Computed values

Formula & Symmetry & Case & experiment & Theory & Calculated band gap [eV] \\
\hline
YCo₂BGe & - & slab cut parallel to the (100) plane, slab thickness of about 7 Å, surface indexed in the ordered cell & - & hybrid DFT (HSE06) & 0.00 \\
TaNb₂Mo₅ & No. 139 & - & - & DFT (r2SCAN) & 0.00 \\
orthorhombic CaZrO₃ & No. 62 & - & - & MS0 & 4.56 \\
Li₄AgCu & No. 38 & - & - & r²SCAN+SOC & 0.00 \\
HfNiAl₅ & No. 123 & - & - & hybrid DFT (HSE06) & 0.00 \\
Sc₂Pt₂In (101) surface & No. 127 & slab thickness = 12.1 Å & - & BEEF-vdW & 0.00 \\
Pb₄SSeTe₂ (010) surface & No. 8 & slab thickness = 6.6 Å & - & hybrid DFT (HSE06) & 0.91 \\
CsRbO2Cl & Cm & - & - & DFT (LDA) & 0.00 \\
HfV₂Ga₄ (101) surface & No. 139 & slab thickness = 4.0 Å & bulk HfV2Ga4 (I4/mmm): band gap 0 eV (a metal, no gap) & HSEsol & 0.00 \\
MgZn₃Ge₂O₈ & No. 166 & - & - & GW (G₀W₀@HSE06) & 4.55 \\
Lu₂TiO₅ (001) surface & No. 63 & slab thickness = 10.3 Å & - & hybrid DFT (HSE06) & 4.35 \\
In4S2SeTe3 & Imm2 & - & - & hybrid DFT (HSE06) & 0.00 \\